{"compound": "Pt3AgGa2", "space_group": "P4/mmm", "method": "PET-OMAD-S (machine-learned potential)", "volume [Å³/atom]": 14.9}
{"compound": "Fe6BSi2", "space_group": "P-62m", "system": "+3% (0001) biaxial strain", "method": "r2SCAN meta-GGA", "volume [Å³/atom]": 11.0}
{"compound": "Mo5Ag2", "space_group": "C2/m", "method": "PET-OMat-S (machine-learned potential)", "volume [Å³/atom]": 16.3}
{"compound": "Nb2Si5C4Ge3", "space_group": "R3m", "system": "1 GPa", "method": "MACE-MPA-0 (machine-learned potential)", "volume [Å³/atom]": 14.7}
{"compound": "Pb2SnCd2Te5", "space_group": "R3m", "method": "r2SCAN meta-GGA", "volume [Å³/atom]": 31.5}
{"compound": "C16H11BrO", "space_group": "P21/c", "system": "3 GPa", "method": "r2SCAN+D3(BJ)-ATM", "volume [Å³/atom]": 8.9, "experimental value": "C16H11BrO (P21/c) at ambient pressure: volume = 10.64 Å³/atom (153 K, diffraction)"}
{"compound": "CrAs2Se6", "space_group": "R3", "system": "+0.8% (0001) biaxial strain", "method": "r2SCAN+rVV10", "volume [Å³/atom]": 25.9}
{"compound": "MnRh5Cu2", "space_group": "I4/mmm", "system": "+0.8% (100) biaxial strain", "method": "r2SCAN meta-GGA", "volume [Å³/atom]": 13.3}
{"compound": "pyrite-type MgSe2", "method": "DFT-LDA", "volume [Å³/atom]": 21.4}
{"compound": "CV2", "space_group": "P-3m1", "system": "-2% (11-20) biaxial strain", "method": "DFT-LDA", "volume [Å³/atom]": 10.1, "experimental value": "unstrained CV2 (Pbcn): volume = 10.99 Å³/atom (diffraction)"}
{"compound": "SrCrF4", "space_group": "I4/mcm", "system": "non-spin-polarized", "method": "DFT (PBEsol)", "remark": "doubtful: it relaxed to a cell whose proportions differ from the given one's by over 8%", "volume [Å³/atom]": 14.4, "experimental value": "SrCrF4 (I4/mcm): volume = 14.64 Å³/atom (diffraction)"}
{"compound": "Co2PtCu2", "space_group": "R-3m", "method": "EAM (force field)", "volume [Å³/atom]": 12.2}
{"compound": "Y3ScGa4O12", "space_group": "Pm", "method": "HSE06 hybrid DFT", "volume [Å³/atom]": 10.7}
{"compound": "AgC4N3", "space_group": "Ima2", "method": "rev-vdW-DF2", "volume [Å³/atom]": 15.3}
{"compound": "Ca3ScNSb2", "space_group": "Immm", "system": "+0.5% [010] uniaxial strain", "method": "BEEF-vdW", "volume [Å³/atom]": 24.9}
{"compound": "Ba2SO", "space_group": "Pmma", "method": "r2SCAN meta-GGA", "volume [Å³/atom]": 26.1}
{"compound": "WSe2", "space_group": "P-6m2", "system": "-3% (0001) biaxial strain", "method": "r2SCAN+D3(BJ)", "volume [Å³/atom]": 20.1, "experimental value": "unstrained WSe2 (P63/mmc): volume = 20.15 Å³/atom (diffraction)"}
{"compound": "In4Ga2Se5S", "space_group": "P3m1", "system": "-1.2% [1-100] uniaxial strain", "method": "r2SCAN+D3(BJ)", "volume [Å³/atom]": 27.1}
{"compound": "C5H7N11O6", "space_group": "P-1", "system": "3 GPa", "method": "PET-OMAD-S+D3(BJ) (machine-learned potential)", "volume [Å³/atom]": 8.5, "experimental value": "C5H7N11O6 (P-1) at ambient pressure: volume = 9.97 Å³/atom (150 K, diffraction)"}
{"compound": "Fe3Sn4", "space_group": "C2/m", "system": "4.5 GPa", "method": "DFT (PBEsol)", "volume [Å³/atom]": 17.2}
{"compound": "GdCoPbSi2", "space_group": "Ama2", "method": "DFT (PBEsol)", "volume [Å³/atom]": 18.4}
{"compound": "SrRuTeO6", "space_group": "P-31m", "method": "DFT (PBEsol)", "volume [Å³/atom]": 14.4}
{"compound": "Mn7Ni3", "space_group": "C2/m", "method": "SevenNet-l3i5 (machine-learned potential)", "remark": "not the ground state", "volume [Å³/atom]": 10.9}
{"compound": "Ga3Al5PAs7", "space_group": "Pm", "method": "DFT (PBEsol)", "volume [Å³/atom]": 22.5}
{"compound": "Pt4Co4Ga", "space_group": "I4/mmm", "method": "MACE-MPA-0 (machine-learned potential)", "volume [Å³/atom]": 13.6}
{"compound": "USb2", "space_group": "Pnma", "method": "r2SCAN meta-GGA", "volume [Å³/atom]": 28.0, "experimental value": "USb2 (P4/nmm): volume = 26.59 Å³/atom (diffraction)"}
{"compound": "InAlPAs", "space_group": "P3m1", "method": "PET-MAD-S 1.6+D3(BJ) (machine-learned potential)", "volume [Å³/atom]": 23.9}
{"compound": "Sn2Te", "space_group": "P63/mmc", "method": "r2SCAN+SOC", "volume [Å³/atom]": 30.1}
{"compound": "Hf4Ru3Zn", "space_group": "P4/mmm", "system": "6 GPa", "method": "DFT (PBEsol)", "volume [Å³/atom]": 16.2}
{"compound": "CoCu6", "space_group": "Fmmm", "method": "EAM (force field)", "remark": "doubtful: it relaxed to a cell whose proportions differ from the given one's by over 8%", "volume [Å³/atom]": 12.2}
{"compound": "Pb2H3Cl", "space_group": "P-3m1", "method": "PET-OMat-S (machine-learned potential)", "volume [Å³/atom]": 17.1}
{"compound": "TiAgNiGa", "space_group": "F-43m", "method": "PET-OMat-S (machine-learned potential)", "volume [Å³/atom]": 14.7}